At the DFT (PBEsol) level, In2Al3As4Sb in R3m, No. 160 shows a computed band gap of 0.28 eV. In experiments on unstrained CsCl (Pm-3m), the band gap is 8.2 eV. According to DFT (PBEsol), α-CsCl in Pm-3m (-0.75% biaxial strain in the (111) plane) has a computed band gap of 5.20 eV. According to DFT (PBEsol), RhPtAl2 in P4/mmm (-2.25% biaxial strain in the (001) plane) has a computed band gap of 0.00 eV. At the DFT (PBEsol) level, hexagonal Mg2Ni (-1.2% biaxial strain in the (10-10) plane) shows a computed band gap of 0.00 eV. At the DFT (PBEsol) level, TaNb2CN2 in C2/m (at 4 GPa) shows a computed band gap of 0.00 eV. According to HSE03, Pb4HgSe5 in I4/mmm, No. 139 has a computed band gap of 0.00 eV. At the DFT (PBEsol) level, SrCuPbO4 in I4mm, No. 107 shows a computed band gap of 0.00 eV. In the lab, unstrained YPtSb (F-43m) shows a band gap of 0.16 eV (high-temperature resistivity). According to hybrid DFT (HSE06), yttrium platinum antimonide in F-43m, No. 216 (-2% biaxial strain in the (001) plane) has a computed band gap of 0.85 eV. In the lab, LiBr (Fm-3m) shows a band gap of 7.9 eV. According to HSE06@PBE, B1 lithium bromide has a computed band gap of 6.16 eV. At the DFT (PBE) level, Mg2TiB6 in C2/m (on the lattice of Mg2MnB6) shows a computed band gap of 0.00 eV. At the r2SCAN+rVV10 level, ZrLi in P4/nmm, No. 129 shows a computed band gap of 0.00 eV. At the PBEsol+SOC level, a sheet of AgBr shows a computed band gap of 1.64 eV. At the PBE0@PBE level, Cs2Au2Br3Cl3 in Fmm2, No. 42 shows a computed band gap of 1.95 eV. According to optB88-vdW, YSc2Al3N6 in Cm, No. 8 has a computed band gap of 2.82 eV. According to DFT (PBEsol), Ti3MoSi8 in C222, No. 21 (+1% biaxial strain in the (001) plane, other dimensions held) has a computed band gap of 0.00 eV. At the DFT (r2SCAN) level, YSc4N5 in Immm, No. 71 shows a computed band gap of 0.38 eV. At the DFT (PBEsol) level, WSiC2 in P63mc, No. 186 (-1% biaxial strain in the (11-20) plane) shows a computed band gap of 0.00 eV. At the HSEsol level, SnSTe in R3m, No. 160 shows a computed band gap of 0.00 eV. At the DFT (r2SCAN) level, ScBiIn2O6 in P-3m1, No. 164 shows a computed band gap of 1.56 eV. In the lab, unstrained Pd2Si (P-62m) shows a band gap of 0 eV (a metal, no gap). According to LDA (VWN), Pd2Si in P-62m (+2.4% uniaxial strain along [1-100]) has a computed band gap of 0.00 eV. At the DFT (r2SCAN) level, PbZnSe2 in P63mc, No. 186 shows a computed band gap of 1.14 eV. According to RPBE, PdCoGeSi in Pm has a computed band gap of 0.00 eV. As measured, unstrained BeO (P63mc) has a band gap of 10.6 eV. According to GW (G0W0@LDA), wurtzite BeO in P63mc (-1.6% uniaxial strain along [0001]) has a computed band gap of 10.75 eV. According to HSE06@PBE, HfZrO4 in P-4m2 (-0.8% biaxial strain in the (001) plane) has a computed band gap of 6.34 eV.